Calculated properties

Calculations on Ca₄BiTeSBr [I-4m2] with HSE06 hybrid DFT yield a theoretical lowest direct bandgap of 1.923 eV.
With HSE06 hybrid DFT, we obtain for BaSrCa₂Sn₂ [Pmn2₁] a theoretical bandgap of 0.65 eV.
With EAM (force field), we obtain for beta-nickel monoaluminide (+2.25% shear deformation between [001] and [110]) a strain energy of 2.182 meV per atom and a shearing stress (τ) of 2.737 GPa.
Calculations on CaCu2Si [R-3m] with HSE06 hybrid DFT yield a density of states within about 0.2 eV of the Fermi energy of 0.243 states/eV per atom and a mean magnitude of the group velocity on the Fermi surface of 7.985 10⁵ m/s.
Calculations on TlHIBr [Ima2] with HISS (remark: doubtful: it includes the strain energy of another functional's geometry) yield a ΔH_mix relative to TlHBr₂ (I4/mcm) and TlHI₂ (I4/mcm) of -9.431 meV per atom.
With PET-OMAD-S (machine-learned potential), we obtain for LaCuGa₆ [P4/mmm] (remark: without LO-TO splitting) a highest phonon wavenumber at q = 0 (without LO–TO splitting) of 255 cm-1.
With r2SCAN meta-GGA, we obtain for Cs₂KMoBr₆ [Fm-3m] a theoretical bandgap of 2.40 eV.
With r²SCAN+rVV10, we obtain for NiSnSeS₂ [C2/m] a volumetric mass density of 4.586 g cm⁻³, a mean distance to the closest neighbouring atom of 2.310 angstrom, an a-axis lattice constant of 15.00 angstrom, a b of 3.499 angstrom, a c lattice constant of 9.637 angstrom and a lattice parameter β (conventional cell) of 113.4 degrees.
With HISS, we obtain for Cd3STe2 [Cmc21] a theoretical bandgap of 2.07 eV.
Calculations on LaAlSeS [Pm] with DFT (PBEsol) yield a theoretical bandgap of 0.17 eV.
Calculations on MgAuIn [F-43m] with DFT (PBEsol) yield an E_form of -0.41 eV atom⁻¹.
Calculations on R-diniobium pentoxide (-2% [001] uniaxial strain) with HISS (remark: without LO-TO splitting) yield a highest phonon wavenumber at q = 0 (without LO–TO splitting) of 853 cm-1. Measurements on unstrained Nb2O5 (N, C2/m) find a highest zone-centre phonon of 995 cm⁻¹ (298 K).
Calculations on NaAlS₂ [P-3m1] with HSE06 hybrid DFT yield a theoretical lowest direct bandgap of 4.264 eV and a hole conductivity effective mass (directional harmonic mean) of 0.707 mₑ.
With r²SCAN+rVV10, we obtain for Rh₄NiAu [P4/mmm] a density of states within about 0.2 eV of the Fermi energy of 1.488 states/eV per atom.
Calculations on In2SnTeO8 [Cmmm] (at 4 GPa) with DFT (PBEsol) (remark: without LO-TO splitting) yield a highest phonon wavenumber at q = 0 (without LO–TO splitting) of 754 cm-1.
Calculations on MnNiPdS₆ [P312] with PBEsol+DMFT (remark: not the ground state) yield a largest long-lived d-shell local moment in the paramagnetic state of 3.154 μB and a max. instantaneous d moment of 3.396 μB.
With SevenNet-l3i5 (machine-learned potential), we obtain for YTiZr [P3m1] a compression modulus of 71 GPa.
Calculations on Ra₄TeSeF₄ [Cmmm] with SOGGA yield a speed of sound (shear waves, polycrystal) of 1.620 km/s and a Debye temperature from elastic constants of 180.4 K.
With PET-OMat-S (machine-learned potential), we obtain for BaMg₂Ge₂ [Fmmm] a cell volume per atom of 25.2 Å³/atom. Measurements on BaMg2Ge2 (I4/mmm) find a volume of 24.71 Å³/atom (diffraction).
Calculations on Ti4Ru [R-3m] with MS0 yield an E_form of -0.35 eV atom⁻¹.
With r2SCAN meta-GGA, we obtain for KPbSb [P4/nmm] a density of states within about 0.2 eV of the Fermi energy of 0.342 states/eV per atom.
Calculations on ordered Hf₀.₅Ti₀.₅Al [Cmmm] with r2SCAN meta-GGA yield a cell volume per atom of 17.4 Å³/atom.
With DFT-LDA, we obtain for BaCa₂Zn₂ [Cmmm] a theoretical bandgap of 0.00 eV.
Calculations on Pt₃CdAg [P2/m] with optB88-vdW yield a theoretical bandgap of 0.00 eV.